Simulation summary

Crystal & Symmetry & System & expt. & Functional & Remark & Result \\
\hline
molybdenum(VI) oxide & Cmcm & +3.6% shear strain between [100] and [001] & MoO3 (orthorhombic alpha-MoO3, Pnma): smallest direct gap 3.2 eV (nanostructure, diffuse reflectance spectroscopy) & rev-vdW-DF2 & doubtful: the gap is so narrow that the bands may be crossed or inverted & calculated lowest direct bandgap 0.796 eV \\
Sn2HfTiO6 & P4/mmm & - & - & DFT-HSE06 & - & calculated lowest direct bandgap 2.181 eV \\
RuVO4 & Cmmm & +3% biaxial strain in the (001) plane, other dimensions held & - & DFT-PBEsol & - & density of states within about 0.2 eV of the Fermi energy 0.585 states/eV per atom; total energy per atom referenced to zero strain 32.56 meV atom⁻¹; average in-plane normal stress (+ tensile, − compressive) 16.56 GPa \\
NiO8F2 & - & two-dimensional crystal & - & DFT-PBE & - & maximum atom-resolved spin moment 1.379 μ_B \\
ZrGe2N4 & R3m & - & - & DFT-PBE & - & calculated lowest direct bandgap 0.994 eV \\
MgZnSn2O6 & R3 & - & - & DFT-PBE & - & hole effective mass m_h* harmonically averaged over directions 2.210 m_e \\
iron(II) iodide & - & two-dimensional crystal & - & DFT-PBE & - & E_vac − E_F 4.89 eV \\
YScN2 & P4/mmm & - & - & RPBE & - & volume per atom 13.5 Å³ per atom \\
CdZn3O4 & Pm & +3% biaxial strain in the (001) plane & - & BLYP & - & volume per atom 14.2 Å³ per atom \\
cobalt monoboride & Pnma & -2.4% uniaxial strain along [100] & CoB (Pnma): a = 5.25, b = 3.042, c = 3.956 Å (powder X-ray diffraction, on the paper's own axes); unstrained CoB (Pnma): density 7.323 g/cm³ (X-ray) & DFT-PBEsol & - & a-axis lattice constant 4.973 Å; lattice parameter b 3.080 Å; unit cell dimension c 3.917 Å; theoretical density 7.722 g/cc; mean distance to the closest neighbouring atom 1.954 Å; shortest B nearest-neighbour distance 1.862 Å \\
SnSi3Ge4 & P3m1 & +1.2% biaxial strain in the (0001) plane & - & GFN1-xTB (tight binding) & - & total energy per atom referenced to zero strain 3.050 meV atom⁻¹; average in-plane normal stress (+ tensile, − compressive) 1.644 GPa \\
ZrPtS2Te2 & Cm & - & - & DFT-PBE & - & volume per atom 25.8 Å³ per atom \\
Na2TaNbO6 & R-3 & - & - & WC & - & formation energy from the elements -2.73 eV atom⁻¹ \\
ZrW3TiC5 & R3m & +2.4% biaxial strain in the (0001) plane & - & DFT-PBEsol & - & ε_zz (z normal to the (0001) plane) -2.026 % \\
K2NiF4-type Sr2MoO4 & - & +0.8% biaxial strain in the (100) plane & - & DFT-PBE & - & density of states within about 0.2 eV of the Fermi energy 0.351 states/eV per atom \\
WSMoO9 & P2/m & - & - & DFT-PBEsol & - & ⟨d⟩ from the S site to its 6 NNs 1.687 Å \\
La2GaAlO6 & C2/m & - & - & SevenNet-0 (machine-learned potential) & - & bulk modulus B 165 GPa \\
ScOBiS2 & P4/nmm & - & - & MACE-MPA-0+D3(BJ) (machine-learned potential) & doubtful: the cell is unstable against strain in DFT & bulk modulus B 77 GPa \\
ZrTi3Si4 & Pm & -0.5% biaxial strain in the (001) plane & - & DFT-PBE & - & density of states within about 0.2 eV of the Fermi energy 0.316 states/eV per atom \\
IrNiSi & F-43m & - & - & DFT-PBE & - & volume per atom 14.3 Å³ per atom \\
AlTaO4 & Cmmm & - & - & HSEsol & - & calculated lowest direct bandgap 3.306 eV \\
Ga2Al2N3As & Pm & - & - & rSCAN & - & calculated band-gap energy 0.00 eV \\
CuSn2 & Cmmm & on the lattice of CuIn2 & - & DFT-PBEsol & - & mean distance to the closest neighbouring atom 2.790 Å; ⟨d⟩ from the Sn site to its 12 NNs 3.061 Å \\
nickel(II) oxide & P4/nmm & - & - & rev-vdW-DF2 & - & density of states within about 0.2 eV of the Fermi energy 0.828 states/eV per atom \\
Ti2SeS & Pmm2 & +3.6% biaxial strain in the (010) plane & - & DFT (LDA) & - & a-axis lattice constant 3.361 Å; lattice parameter b 3.198 Å; unit cell dimension c 5.885 Å; theoretical density 5.428 g/cc; mean distance to the closest neighbouring atom 2.515 Å; shortest S nearest-neighbour distance 2.496 Å \\
NaLiLa2Sn4O12 & Pm & - & - & DFT-PBEsol & - & hole effective mass m_h* harmonically averaged over directions 2.569 m_e \\
V2Se5 & Pbam & - & - & DFT-PBE & doubtful: it includes the strain energy of another functional's geometry & ΔE relative to I4/mmm -113.4 meV atom⁻¹ \\
Al2Cu & P-3m1 & - & Al2Cu (I4/mcm): volume 14.96 Å³/atom (diffraction) & PET-OMAD-S (machine-learned potential) & - & volume per atom 14.3 Å³ per atom \\
Al2CS & P3m1 & on the lattice of Ga2CS & - & PET-OMat-S (machine-learned potential) & - & Hill shear modulus 51.04 GPa; Young's modulus E in the Hill approximation 118.6 GPa; single-crystal elastic constant C11 198.1 GPa; single-crystal elastic constant C12 45.95 GPa; single-crystal elastic constant C13 13.92 GPa; single-crystal elastic constant C33 65.88 GPa \\
wurtzite aluminum antimonide & - & +0.8% biaxial strain in the (0001) plane & unstrained AlSb (F-43m): highest zone-centre phonon 319 cm⁻¹ (infrared reststrahlen reflectivity) & DFT-PBEsol & without LO-TO splitting & ω_max(Γ) 316 1/cm \\
Be8NbCr3 & P3m1 & - & - & DFT-PBE & - & formation energy from the elements -0.19 eV atom⁻¹ \\
Ga3AlP4 & P-4m2 & - & - & GW (G0W0 from PBEsol) & - & calculated lowest direct bandgap 2.134 eV \\